Within DFT (LDA), SrAg<sub>3</sub>Al<sub>2</sub> (P6/mmm, No. 191) is found to have a calculated band gap of 0.0 eV.

Within r2SCAN+D3(BJ), rubidium tetrafluoroaurate (P4/mmm, No. 123) (at a pressure of 10 GPa) is found to have an electronic DOS in a window of about ±0.2 eV centered on the Fermi energy of 0.144 states/eV per atom.

Within AM05, ZrTi<sub>5</sub>C<sub>4</sub> (P3m1, No. 156) (remark: doubtful: it includes the strain energy of another functional's geometry) is found to have a heat of formation of -0.7 eV atom⁻¹.

Experiment gives ScSb (Fm-3m) a volume of 25.14 Å³/atom (diffraction). Within DFT (r2SCAN), ScSb (Pm-3m) is found to have a V/N of 24 A^3/atom.

Ga4AlInN6 (Cmmm) was studied in DFT-PBEsol, where its V/N equals 10 A^3/atom.

Within MACE-MPA-0 (machine-learned potential), Al<sub>2</sub>Ga<sub>2</sub>N<sub>2</sub>PAs (Amm2, No. 38) (Amm2 chemical order, 50% hetero-pairs) (remark: doubtful: it relaxed to a cell whose proportions differ from the given one's by over 8%) is found to have a V/N of 16 A^3/atom.

Experiment gives unstrained Ba0.5Sr0.5Nb2O6 (alloy, P4bm) a band gap of 3.4 eV (indirect, with tail to 2.6 eV, photoelectrolysis quantum efficiency). Within DFT (r2SCAN), SBN50 (P2/m, No. 10) (biaxially strained by +2.4% in the (100) plane, cell otherwise fixed) is found to have a calculated band gap of 2.9 eV.

MnAu<sub>2</sub>In (Pmmm, No. 47) was studied in DFT (r2SCAN), where its V/N equals 18 A^3/atom.

Na<sub>3</sub>MoO<sub>4</sub> (I-42m, No. 121) (at the lattice parameters of Na<sub>3</sub>CrO<sub>4</sub>) was studied in DFT (r2SCAN), where its net magnetization equals 0.1 μ_B/atom.

Measurements on unstrained Zn3P2 (P42/nmc) find a band gap of 1.5 eV (300 K, direct). alpha-zinc phosphide (P4<sub>2</sub>/nmc, No. 137) ([001] axis strained uniaxially by -1.2%) was studied in DFT (r2SCAN), where its calculated band gap equals 0.6 eV.

Within DFT (r2SCAN), Ni<sub>8</sub>Ga (I4/mmm, No. 139) is found to have a C13 of 170.3 GPa, a C33 of 286.7 GPa, a C44 of 132.8 GPa, a largest single-site spin moment (m<sub>max</sub>) of 0.609 μB, a Poisson's ratio (Voigt–Reuss–Hill average) of 0.304 and a polycrystalline longitudinal elastic wave velocity v<sub>l</sub> of 6.022 km s⁻¹.

When CdS (P63mc) is measured, the volume is 25.12 Å³/atom (diffraction). wurtzite CdS (P63mc) was studied in DFT (LDA), where its V/N equals 24 A^3/atom.

In the lab, unstrained P (yellow, I-43m) shows a refractive index of 2.1442 (at 589 nm, 298 K). rhombohedral phosphorus (biaxially strained by -3% in the (0001) plane, cell otherwise fixed) was studied in MS-B86bl, where its R at 589 nm equals 61.39 %, its refractive index n (λ = 589 nm) equals 5.097, its k (589 nm) equals 3.954, its refractive index n (λ = 193 nm) equals 1.424 and its k (193 nm) equals 3.386.

HfNbF<sub>6</sub> (Fm-3m, No. 225) (-1% (111) biaxial strain) was studied in CHGNet 0.3.0 (machine-learned potential), where its strain-induced change in total energy equals 0.190 meV atom⁻¹ and its avg. in-plane stress (+ = tension) equals -0.055 GPa.

Within MACE-MPA-0+D3(BJ) (machine-learned potential), Cu<sub>2</sub>B<sub>2</sub>SSe<sub>3</sub> (P1, No. 1) is found to have an incompressibility of 101 GPa.

Within DFT-PBEsol, TiNbSe4 (C2/m) is found to have an average distance from the Se site to its first coordination shell of 2.533 Å.